Calculations on Al4CO4 (space group Cmc21) (+1% uniaxial strain along [010]) with r2SCAN meta-GGA yield a cell parameter a of 5.725 Å, a lattice parameter b of 8.624 Å, a c-axis length of 9.068 Å, a mass density of 2.729 g/cm^3, a mean nearest-neighbor separation of 1.801 Å and a distance from carbon to the closest atom in its first coordination shell of 1.897 Å. When Al4CO4 (Cmc21) is measured, a = 5.76, b = 8.537, c = 9.121 Å (diffraction, on the paper's own axes).
With SevenNet-l3i5 (machine-learned potential), we obtain for NbPdSi (space group I4mm) a softest optical mode frequency at q = 0 (negative if unstable) of 116.4 1/cm.
Calculations on InP (space group P4<sub>2</sub>/mnm) with r2SCAN+D3(BJ)-ATM yield an atomic volume of 26.8 Å^3/atom. Experimentally, InP (F-43m) has a volume of 25.41 Å³/atom (diffraction).
Calculations on Sr<sub>3</sub>Ca<sub>3</sub>Pt<sub>3</sub>Ag<sub>2</sub>Au (space group C2) (+2.4% isotropic strain within the (100) plane) with r2SCAN meta-GGA yield a softest optical mode frequency at q = 0 (negative if unstable) of 48.09 1/cm.